DFT results

N₂OI (space group R3̄m) by SevenNet-l3i5 (machine-learned potential) (remark: doubtful: it includes the strain energy of another functional's geometry) -> ΔEf 1.98 eV per atom
Ru₂Co₃Si₁₀ (space group R3̄m) by r2SCAN meta-GGA -> ΔEf -0.35 eV per atom
BaSrTiZrO₆ (space group F4̄3m) by r2SCAN meta-GGA -> me* 0.63 m0
Ti3AlC2 (space group P63/mmc) by MACE-MPA-0 (machine-learned potential) -> single-crystal elastic constant C44 91.40 GPa, Poisson's ratio (Voigt–Reuss–Hill average) 0.203, polycrystalline P-wave velocity 8.111 km s⁻¹, shear sound speed (polycrystalline) 4.948 km s⁻¹, ΘD (elastic) 697.4 K; vs observed: Poisson's ratio = 0.2 (295 K, pulse-echo ultrasound), longitudinal speed of sound = 8.88 km/s (polycrystal, ultrasonic pulse-echo), transverse speed of sound = 5.44 km/s (312 MAX phase), Debye temperature = 765 K (312 MAX phase, calorimetric)
Mn₃Co₃Pt₂ (space group P4mm), under biaxial strain of +1% in the (001) plane by r2SCAN meta-GGA (remark: not the ground state) -> cell volume per atom 13.6 Å³ per atom
GaAlN₂ (space group P3m1) by GGA-PBEsol -> calculated energy gap 2.84 eV
Cu6Hg3As4S12 (space group R3) by HSEsol -> calculated min. direct gap 1.280 eV
Bi₂Sb₂Se₃Te₃ (space group Pm), under +1.5% shear between [100] and [010] by PBE+D3(BJ) -> calculated min. direct gap 0.204 eV